First-principles data

According to HSE12s, InYAl4 (P-3m1) has a density of states within about 0.4 eV of the Fermi level of 0.442 states/eV per atom.
According to rev-vdW-DF2, ordered Ta1.5Nb0.5Ru (Amm2) has a density of states within about 0.4 eV of the Fermi level of 0.848 states/eV per atom.
According to DFT (LDA), Ga6AlP3Bi4 (R3m) has a density of states within about 0.4 eV of the Fermi level of 0.109 states/eV per atom.
According to HSE06+D3(BJ), CuO (Fm-3m) has a density of states within about 0.4 eV of the Fermi level of 0.559 states/eV per atom and a highest zone-centre vibration of the computed cell of 477.3 cm⁻¹.
According to DFT-HSE06, FeNi5Zn2C2 (I4/mmm) has a density of states within about 0.4 eV of the Fermi level of 0.296 states/eV per atom.
According to DFT (LDA), Sr6Mg3Zn2Cu (Cmmm) has a density of states within about 0.4 eV of the Fermi level of 0.807 states/eV per atom.
According to DFT-r2SCAN, W2SeO5 (I4/mmm) has a density of states within about 0.4 eV of the Fermi level of 0.389 states/eV per atom and a highest zone-centre vibration of the computed cell of 890.5 cm⁻¹.
At the AM05 level, La3FeBi (R3m) shows a density of states within about 0.4 eV of the Fermi level of 0.777 states/eV per atom.
At the DFT-PBEsol level, Zr3HfTi2Ge2Si (Amm2) shows a density of states within about 0.4 eV of the Fermi level of 0.710 states/eV per atom, a shear modulus (Hill average) of 83.69 GPa, a Young's modulus (Hill average) of 209.4 GPa, a highest zone-centre vibration of the computed cell of 429.8 cm⁻¹, an energy of mixing from Zr3Ti3Ge2Si and Zr3Hf3Ge2Si in the P-62m structure of 6.978 meV/atom and a Poisson's ratio (Hill average) of 0.251.
According to vdW-DF3-opt2, Ag3CuIn2 (Pm) (remark: doubtful) has a density of states within about 0.4 eV of the Fermi level of 0.261 states/eV per atom.
According to SCAN, TlFeS2 (C2/m) (remark: not the ground state; doubtful) has a density of states within about 0.4 eV of the Fermi level of 0.691 states/eV per atom.
According to optB88-vdW, TaMo3Se7Te (P3m1) (P = 4.5 GPa) has a density of states within about 0.4 eV of the Fermi level of 0.248 states/eV per atom.
In the lab, unstrained PtMn (P4/mmm) shows an ordered moment of 4.3 μB (powder, for Mn, 295 K, neutron diffraction). At the optB88-vdW level, PtMn (P4/mmm) (+1.5% biaxial strain parallel to (110)) shows a density of states within about 0.4 eV of the Fermi level of 0.584 states/eV per atom, a largest spin moment on one atom of 3.568 μB, an energy relative to the unstrained cell of 5.155 meV/atom and a mean in-plane stress, positive in tension of 3.696 GPa.
At the HSEsol level, Zr6AlGa2N3 (C2/m) shows a density of states within about 0.4 eV of the Fermi level of 0.292 states/eV per atom.
Experimentally, MgV2O4 (Fd-3m) has an ordered moment of 0.47 μB (for V, the component along c, at a low temperature, by neutron diffraction, on a single crystal). At the LDA (VWN) level, cubic spinel MgV2O4 (+3% biaxial strain parallel to (001)) (remark: not the ground state) shows a density of states within about 0.4 eV of the Fermi level of 0.672 states/eV per atom, a spin polarisation near the Fermi level of 67.29 % and a largest spin moment on one atom of 1.508 μB.
At the optB88-vdW level, Pd3Ag (Cmmm) shows a density of states within about 0.4 eV of the Fermi level of 1.111 states/eV per atom.
According to DFT-r2SCAN, Sr6Ag3AlSn2 (C2) (uniaxial [001] strain of -1%) has a density of states within about 0.4 eV of the Fermi level of 0.628 states/eV per atom, an energy relative to the unstrained cell of 0.431 meV/atom and a uniaxial stress, positive in tension of -0.484 GPa.
At the HSE06+D3(BJ) level, P (P2/m) shows a density of states within about 0.4 eV of the Fermi level of 0.046 states/eV per atom.
According to mBEEF, WC-type HfS has a density of states within about 0.4 eV of the Fermi level of 0.100 states/eV per atom.
At the DFT-PBEsol level, Ir4PdAuZn6 (I4/mmm) (+1% uniaxial strain along [001]) shows a density of states within about 0.4 eV of the Fermi level of 0.496 states/eV per atom, an energy relative to the unstrained cell of 0.571 meV/atom and a uniaxial stress, positive in tension of 1.203 GPa.
According to HSEsol, CaNi2P2 (I4/mmm) has a density of states within about 0.4 eV of the Fermi level of 0.310 states/eV per atom.
At the DFT-PBEsol level, BaZn2AlSi (Fmm2) shows a density of states within about 0.4 eV of the Fermi level of 0.332 states/eV per atom and a highest zone-centre vibration of the computed cell of 328.6 cm⁻¹.
According to DFT-PBEsol, Sc3SeS2 (Cmcm) has a density of states within about 0.4 eV of the Fermi level of 0.634 states/eV per atom, a shear modulus (Hill average) of 61.09 GPa, a Young's modulus (Hill average) of 152.7 GPa, a highest zone-centre vibration of the computed cell of 306.8 cm⁻¹, an energy of mixing from ScS and ScSe in the P63/mmc structure of 10.35 meV/atom and a Poisson's ratio (Hill average) of 0.249.
According to r²SCAN-L, rock-salt InAs (Fm-3m) has a density of states within about 0.4 eV of the Fermi level of 0.532 states/eV per atom.